Calculated properties

Within r²SCAN, rutile titania (#136) (+2% [001] uniaxial strain) (remark: without LO-TO splitting) is found to have a top zone-centre optical mode of 812 cm^-1. As measured, unstrained TiO2 (rutile, P42/mnm) has a highest zone-centre phonon of 826 cm⁻¹ (Raman). Within PET-OMAD-S (machine-learned potential), the indium gallium aluminum phosphide InGaAlP3 (#44) (remark: without LO-TO splitting) is found to have a top zone-centre optical mode of 422 cm^-1. GaAlP2 (P3m1) was studied in GFN1-xTB (tight binding) (remark: without LO-TO splitting), where its top zone-centre optical mode equals 370 cm^-1. the lanthanum indium nitride LaIn2N3 (#164) was studied in PBE (remark: without LO-TO splitting), where its top zone-centre optical mode equals 507 cm^-1. SiO2 (P6222) was studied in PBEsol (remark: without LO-TO splitting), where its top zone-centre optical mode equals 1179 cm^-1. Experiment gives SiO2 (rutile (stishovite), P42/mnm) a highest zone-centre phonon of 967 cm⁻¹ (Raman scattering). hcp Mg (P63/mmc) (+2.25% uniaxial strain along [11-20]) was studied in LAK (remark: without LO-TO splitting), where its top zone-centre optical mode equals 271 cm^-1. Experiment gives unstrained Mg (hcp, P63/mmc) a highest zone-centre phonon of 7.23 THz (290 K, Γ3+ mode, from force-constant fit to measured phonon data). Within PBE+D3(BJ), tetragonal bismuthyl chloride (#129) (at 4 gigapascals) (remark: without LO-TO splitting) is found to have a top zone-centre optical mode of 476 cm^-1. the hafnium zirconium niobium nitride HfZrNb2N4 (#47) was studied in MACE-MPA-0 (machine-learned potential) (remark: without LO-TO splitting), where its top zone-centre optical mode equals 514 cm^-1.